{"compound": "SnGe2Se2Te", "space_group": "P3m1", "method": "DFT-HSE06", "calculated band gap [eV]": 0.64}
{"compound": "HfPtS₄", "space_group": "P2/m", "system": "atomically thin sheet, 1 layer", "method": "DFT-PBEsol", "calculated band gap [eV]": 0.73}
{"compound": "2H-SnS₂", "system": "atomically thin sheet, 2 layers", "method": "DFT-HSE06", "calculated band gap [eV]": 2.33, "lab value": "SnS2 (P-3m1): band gap = 2.27 eV (monolayer)"}
{"compound": "Zn₄ZrSnSiGeN₈", "space_group": "P1", "method": "DFT-PBE", "calculated band gap [eV]": 1.64}
{"compound": "Sn₅S₉Se", "space_group": "Cm", "system": "atomically thin sheet, 1 layer", "method": "DFT (LDA)", "calculated band gap [eV]": 1.05}
{"compound": "BaTe₂O₆", "space_group": "Cmcm", "method": "DFT-r2SCAN", "calculated band gap [eV]": 2.52}
{"compound": "TiS₂", "space_group": "I4̄2d", "system": "(110) face, 9.5 Å film", "method": "HSE03", "calculated band gap [eV]": 1.91, "lab value": "TiS2 (P-3m1): band gap = 0.3 eV (give or take 0.1, an indirect gap, at an unstated temperature, by angle-resolved photoemission, on a nearly stoichiometric sample)"}
{"compound": "In₃Al₃SbP₂As₃", "space_group": "P31m", "method": "DFT-PBE", "calculated band gap [eV]": 0.61}
{"compound": "NbMo", "space_group": "Cmmm", "system": "(100) surface, 6.5 Å film", "method": "WC", "calculated band gap [eV]": 0.00}
{"compound": "AgAuSn", "space_group": "I4mm", "method": "DFT-PBEsol", "calculated band gap [eV]": 0.00}
{"compound": "GaS", "space_group": "R-3m", "system": "sheet, 2 layers", "method": "r2SCAN+D3(BJ)", "calculated band gap [eV]": 2.54, "lab value": "GaS (3-layer polytype, R-3m): band gap = 2.55 eV (film, room-temperature photoluminescence)"}
{"compound": "Cd2SSe", "space_group": "P3m1", "system": "(11-20) surface, 4.2 Å film", "method": "DFT-PBEsol", "calculated band gap [eV]": 2.25}